We ran hybrid DFT (HSE06) on RbGeSbO5 [Pna21, no. 33] and found that its calculated electronic band gap is 4.31 eV.

When UO2 [Fm-3m, no. 225] is calculated with r²SCAN+U, the density of states effective mass for electrons is 18 m0, the CB effective density of states at 300 K is 2e+21 cm^-3, the energy of the next same-spin conduction band above the lowest conduction band is 0.38 eV, the hole effective mass is 6.0 m0, the hole density-of-states effective mass is 15 m0 and the Nv at 300 K is 1.5e+21 cm^-3.

We ran r²SCAN+rVV10 on C17H14Cl2O4 [P-1, no. 2] and found that its VB1–VB2 splitting is 0.00 eV.

We ran r²SCAN with spin–orbit coupling on Ac3Pa2N5S2 [I4/mmm, no. 139] and found that its r²SCAN energy gap with spin-orbit interaction is 0.73 eV.

We ran DFT (r2SCAN) on Sr3GaAlSi2 [Imm2, no. 44] and found that its electron occupation of the 3p subshell per silicon atom is 3.7 and its silicon 3p band centre (filled states only, Fermi level at zero) is -2.08 eV.

We ran r²SCAN+rVV10 on Ba2SnS4 [Pna21, no. 33] and found that its cell volume per atom is 29.7 Å³/atom. As measured, Ba2SnS4 (Pna21) has a volume of 29.54 Å³/atom (diffraction).

When Y4Cu3In [R-3m, no. 166] is calculated with DFT (r2SCAN), the hyperbolic window width is 0.00 eV and the interband ε2 averaged over 800–2500 nm is 27.

When Zr5Au3 [P4/mmm] is calculated with DFT (r2SCAN), the volume dependence of the magnetic moment, ∂ln m/∂ln V is 2.38 and the K is 128 GPa.

When Ti4NbN5 [C2/m, no. 12] is calculated with DFT (r2SCAN), the elastic stiffness constant C44 is 173 GPa, the elastic stiffness constant C55 is 196 GPa, the elastic stiffness constant C66 is 232 GPa, the elastic stiffness constant C15 is -18.7 GPa, the elastic stiffness constant C25 is -37.2 GPa and the elastic stiffness constant C35 is 53.2 GPa.

We ran DFT (r2SCAN) on La6CuIn3 [Pnnm, no. 58] and found that its first-neighbor distance r(La–Cu) is 2.68 Å and its first-neighbor distance r(La–In) is 3.10 Å.

When MgIr4Ga3 [P4/mmm, no. 123] is calculated with DFT (r2SCAN), the ratio of absorption cross-section to particle volume for a small sphere suspended in water at wavelengths of 400 to 700 nm is 15 μm²/μm³ and the ratio of absorption cross-section to particle volume for a small sphere suspended in water at wavelengths of 700 to 1350 nm is 7.6 μm²/μm³.

When Li3CuU2S6 [P-1] is calculated with hybrid DFT (HSE06), the calculated direct band gap is 2.19 eV.